Simulation summary

1. Cu4SnAs10 [R3m]: PBE volume per atom 23.1 Å3/atom
2. Sm2Ni2Cd [P4/mbm]: PBE volume per atom 20.9 Å3/atom
3. InVC2 [P3m1], P3m1 order with 20% unlike pairs: PBE volume per atom 14.0 Å3/atom
4. GeBiSbSe4 [I-4m2], at a pressure of 6 GPa: LDA volume per atom 23.7 Å3/atom
5. zinc-blende ZnS [F-43m]: PBE+D3(BJ) volume per atom 19.3 Å3/atom [measured: volume 19.09 Å³/atom (diffraction)]
6. Ag3Se2 [P-421m]: PET-OMat-S (machine-learned potential) volume per atom 23.7 Å3/atom
7. hcp gold, hexagonal close-packed starting structure: PET-MAD-S 1.6 (machine-learned potential) volume per atom 17.9 Å3/atom [measured: volume 17.77 Å³/atom (diffraction)]
8. weberite-type Y3TaO7 [C222_1], (001) biaxial strain, ε = +1.5%: MACE-MPA-0 (machine-learned potential) volume per atom 14.0 Å3/atom [measured: unstrained Y3TaO7 (C2221): volume 13.17 Å³/atom (diffraction)]
9. Hg2AsI [R3m]: LDA volume per atom 32.3 Å3/atom
10. AlAg2Ni [Pmm2], at a pressure of 12 GPa: PBEsol volume per atom 13.5 Å3/atom
11. In3Ga2AlAs6 [P-4m2], uniaxial strain ∥ [100]: +1.2%: PBEsol volume per atom 25.5 Å3/atom
12. Cr3O4 [Fd-3m], at 8 GPa: PBEsol volume per atom 9.8 Å3/atom